When rock-salt KBr (#225) is calculated with GGA-PBE (remark: without LO-TO splitting), the ω_max(Γ) is 101 1/cm. In experiments on KBr (Fm-3m), the highest zone-centre phonon is 115 cm⁻¹ (film, far-infrared transmission). When CoNiSn2 (#123) is calculated with LDA (remark: without LO-TO splitting), the ω_max(Γ) is 194 1/cm. When SrGa2 (#191) is calculated with PET-OMAD-S (machine-learned potential) (remark: without LO-TO splitting), the ω_max(Γ) is 223 1/cm. We ran GGA-PBEsol on Ti2PtAl (#156) (remark: without LO-TO splitting) and found that its ω_max(Γ) is 335 1/cm.